DFT results

Formula; Symmetry; Case; Theory; Result; lab value
cubic Laves phase NaAu₂; -; -; PET-MAD-S 1.6 (machine-learned potential); mean atomic volume 20.3 Å^3/atom; volume 20.16 Å³/atom (diffraction)
GaAlPSb; Pmm2; -1% biaxial strain in the (010) plane; PET-OMat-S+D3(BJ) (machine-learned potential); "E_strain 2.234 meV per atom; avg. in-plane stress (+ = tension) -1.426 GPa"; -
Mg₂BaP₂; P3̄m1, #164; -; r2SCAN meta-GGA; formation energy from the elements -1.11 eV/atom; -
monoclinic HfO2; P21/c; -3% biaxial strain in the (001) plane; DFT (PBEsol); avg. in-plane stress (+ = tension) -13.26 GPa; -